DFT results

formula; space group; case; theory; remark; result; measured
TiW2 intermetallic; No. 227; -; r2SCAN meta-GGA; -; E_form 0.04 eV atom⁻¹; -
monoclinic AlNbO4; No. 12; -; HSE06 hybrid DFT; -; theoretical energy band gap 5.13 eV; -
CuGaSeTe; No. 9; -; GW (G0W0@PBE); -; theoretical energy band gap 0.85 eV; CuGaSeTe (I-42d): band gap = 1.4 eV (film, optical transmittance and reflectance)
Ti3Cd2 intermetallic; No. 166; -; DFT (PBEsol); without LO-TO splitting; ω_max(Γ) 214 cm^-1; -
CaPbScIn intermetallic; No. 216; -; SOGGA; -; "DOS within ~0.2 eV of EF 0.728 states/eV per atom; average Fermi velocity 4.868 10⁵ m/s"; -
TaNb2Mo2Rh; I4mm; at 8 GPa; r2SCAN meta-GGA; -; "a-axis length 4.504 angstrom; lattice constant c 18.84 angstrom; crystallographic density Dx 11.49 g cm⁻³; mean distance to the closest neighbouring atom 2.722 angstrom; minimum first-shell distance around Nb 2.701 angstrom; distance from Nb to its farthest first-shell neighbor 3.199 angstrom"; -
In2CoSn; P63/mmc; -; DFT (PBEsol); -; "crystallographic density Dx 8.490 g cm⁻³; mean distance to the closest neighbouring atom 2.709 angstrom; a-axis length 4.635 angstrom; lattice constant c 8.562 angstrom; mean distance between the indium site and the 11 closest atoms 3.013 angstrom"; -
SrMnSn intermetallic; No. 129; -; rev-vdW-DF2; -; largest atomic spin magnetic moment 3.701 μB; -
Zn2SnTeSe3; No. 8; -; DFT (PBEsol); -; atomic volume 26.4 Å³ per atom; -
WOBr3; No. 12; uniaxial strain ∥ [100]: -1%; r2SCAN meta-GGA; -; DOS within ~0.2 eV of EF 0.874 states/eV per atom; -
Sr3In2O6 (strontium indium oxide); No. 139; -; MS-B86bl; doubtful: it includes the strain energy of another functional's geometry; E_form -2.07 eV atom⁻¹; -
In3Ga2P4As; No. 44; -; DFT (PBEsol); -; theoretical smallest valence-to-conduction band gap at the same k-point 0.517 eV; -
wurtzite-stannite MgCu2SiSe4; -; uniaxial strain ∥ [010]: -1.2%; DFT (PBEsol); doubtful; "one-third of the trace of the high-frequency dielectric tensor 8.396; n_avg (long-wavelength limit, mean over directions) 2.897"; -
RbLuRuH6 (rubidium lutetium ruthenium hydride); No. 216; -; HSEsol+SOC; -; theoretical energy band gap 3.32 eV; -
PbCd2SeTe2; No. 8; uniaxial strain ∥ [010]: -1.5%; r2SCAN meta-GGA; -; "distance from Te to its farthest first-shell neighbor 3.102 angstrom; mean ε_trans 0.498 %"; -
Hf4SiP; No. 97; -; WC; -; atomic volume 17.8 Å³ per atom; -